Calculated properties

When PrVO4 (space group P21/c) is calculated with DFT-r2SCAN (remark: 4f moments left out), the magnetization M is 0.00 μB per atom.

We ran DFT-r2SCAN on tetragonal HoRh2Si2 (space group #139) (remark: 4f levels left out) and found that its computed energy gap is 0.00 eV.

When a Mg interstitial (Mg(i)) in orthorhombic tetraarsenic trisulfide (space group #62) is calculated with r2SCAN+rVV10, against HSE06's band edges (remark: relaxed again to a volume 9% larger than its try's), the defect donor level below the conduction band edge is 1.69 eV, the E_A − E_V is 2.19 eV and the depth of the defect's deepest level from the nearer band edge is 1.10 eV.

When rhombohedral Mn4Co8Ga3Si (space group #166) is calculated with DFT-r2SCAN, the calculated density is 8.55 g cm⁻³, the energy relative to competing phases is 1 meV/atom, the atomization energy per atom is 4.29 eV per atom and the D(E_F) is 0.50 per eV per atom.

We ran r2SCAN, against HSE06's band edges on a Fe interstitial (Fe(i)) in orthorhombic scandium(III) selenide (space group #70) and found that its depth of the defect's deepest level from the nearer band edge is 0.45 eV.

When cubic LuRh7 (space group #225) is calculated with DFT-r2SCAN, the mean atomic volume is 14.6 Å³/atom.

We ran DFT-r2SCAN on orthorhombic Hf5Ga4 (space group #62) (remark: the magnetic order is undecided) and found that its magnetization M is 0.08 μB per atom.

We ran DFT-r2SCAN on trigonal CdZn4S5 (space group #156) and found that its formation enthalpy is -0.92 eV per atom.

When DyMnSi (space group Pnma) is calculated with DFT-r2SCAN, the shear modulus μ is 58 GPa and the modulus of elasticity in tension is 143 GPa.

We ran DFT-r2SCAN on a (101)-oriented tetragonal Ti5Ga3 surface (space group #140) and found that its E_vac − E_F is 3.91 eV.

When tetragonal YNi9Zn2 (space group #127) is calculated with DFT-r2SCAN (remark: the magnetic order is undecided), the magnetization M is 0.38 μB per atom.

We ran DD-RSH-CAM with spin-orbit coupling on ilmenite CdTiO3 (space group R-3) and found that its computed energy gap is 5.63 eV. Experiment gives CdTiO3 (R-3) a band gap of 4.0 eV (film, 151.04 nm, UV-Vis transmission).

We ran DFT-r2SCAN on a (111)-oriented L12 Fe3Ga surface (remark: on (111), next to Fe) and found that its H2O dissociation barrier relative to the adsorbed molecule at the r2SCAN level is 0.73 eV, its E_a(H2O(g) dissociative adsorption, r2SCAN) is 0.41 eV, its r²SCAN co-adsorption energy of adjacent H2O fragments is -1.33 eV and its transition-state energy E_TS for dissociative adsorption of H2O (r²SCAN) is 0.412 eV.

We ran r2SCAN+rVV10 on orthorhombic RbGdCdSe3 (space group #63) and found that its calculated density is 5.48 g cm⁻³, its energy relative to competing phases is 16 meV/atom and its atomization energy per atom is 3.98 eV per atom.

When Sc4TaN5 (space group Immm) is calculated with r2SCAN+rVV10, the magnetization M is 0.00 μB per atom.

We ran DFT-r2SCAN on monoclinic LiBeN (space group #14) and found that its shear modulus μ is 71 GPa and its modulus of elasticity in tension is 171 GPa.

We ran r2SCAN+U on a (110)-oriented orthorhombic Li3FeO3 surface (space group #62) and found that its surface formation energy is 1.00 J m-2.

We ran an optimally tuned hybrid (PBE-based, with a spin-orbit correction) on orthorhombic Zn3WN4 (space group #31) and found that its offset of the lowest direct gap above the band gap, calculated with the optimally tuned hybrid is 0.22 eV.

When a (100)-oriented orthorhombic lutetium tungstate surface (space group #60) is calculated with DFT-r2SCAN, the adsorption energy for H2O bound to a cationic metal or metalloid centre is -1.26 eV, the adsorption energy for CO bound to a cationic metal or metalloid centre is -0.49 eV and the E_ads(CO) − E_ads(H2O) on a metal or metalloid ion is 0.76 eV.

We ran DFT-HSE06 on orthorhombic CuZn3InS5 (space group #20) and found that its computed E_g^dir is 2.06 eV.

When diyttrium carbide electride (space group #166) is calculated with r2SCAN+rVV10, the E_surf for the lowest-energy termination of the most easily formed face is 0.98 J m-2 and the Φ (lowest-energy face, lowest-energy termination) is 3.62 eV.

When tetragonal indium arsenide (space group #129) is calculated with r2SCAN+rVV10, the mean atomic volume is 24.2 Å³/atom. As measured, InAs (F-43m) has a volume of 27.79 Å³/atom (diffraction).

We ran DFT-r2SCAN on tetragonal KIn(CN)4 (space group #88) and found that its calculated density is 2.14 g cm⁻³, its energy relative to competing phases is 366 meV/atom and its atomization energy per atom is 5.13 eV per atom.

We ran r2SCAN+rVV10 on a (111)-oriented tetragonal Cu2SBr surface (space group #122) and found that its surface formation energy is 0.53 J m-2.